DFT results

Task: estimate the r²SCAN+rVV10 result for W3ZrSe8 (Pmm2, orthorhombic) (uniaxially strained by +1% along [001]).
Answer: density of states within about 0.4 eV of the Fermi level 0.260 states/eV per atom

Task: estimate the HSE06@PBE result for cubic perovskite potassium metaniobate (ε_biax = -1% in the (001) plane).
Answer: theoretical band gap 3.44 eV

Task: estimate the DFT (LDA) result for CdMgSSe (P3m1, trigonal).
Answer: theoretical band gap 0.93 eV

Task: estimate the PET-OMAD-S (machine-learned potential) result for LiPtGa2 (Fm-3m) (remark: without LO-TO splitting).
Answer: top optical phonon 344 cm-1

Q: What does PET-OMat-S (machine-learned potential) give for MgTiO3 (magnesium titanium trioxide) (R3m, rhombohedral)?
A: The lowest optical phonon at the zone centre (negative if imaginary) is -102.9 cm⁻¹.

When La2Sb (I4/mmm) is measured, the formation enthalpy is -293.8 kJ/mol (300 K, direct-reaction isoperibol calorimetry).
Q: What does PET-OMAD-S (machine-learned potential) give for La2Sb (I4/mmm, tetragonal)?
A: The energy of formation is -0.91 eV/atom.

Measurements on Co3CdN (Pm-3m) find a volume of 11.34 Å³/atom (diffraction).
Task: estimate the DFT (PBEsol) result for Co3CdN (Pm-3m, cubic) (nonmagnetic calculation).
Answer: volume 10.7 Å³/atom

Task: estimate the DFT (r2SCAN) result for LaThW2B8 (Amm2, orthorhombic) (ε_biax = +0.75% in the (001) plane).
Answer: theoretical band gap 0.00 eV